According to AM05, Heusler MnCo2Ge has a density of states within about 0.2 eV of the Fermi energy of 0.316 states/eV per atom, a mean carrier speed at the Fermi energy of 5.101 10⁵ m/s, a spin polarization ratio near the Fermi energy of 92.88 % and a maximum site-projected spin moment of 2.977 μ_B. In the lab, it shows an ordered moment of 3.25 μB (for Mn, XMCD).
According to RPBE, AgCu2Bi (#216) (using the AgCu2Sn cell parameters) has a density of states within about 0.2 eV of the Fermi energy of 0.329 states/eV per atom and a mean carrier speed at the Fermi energy of 7.444 10⁵ m/s.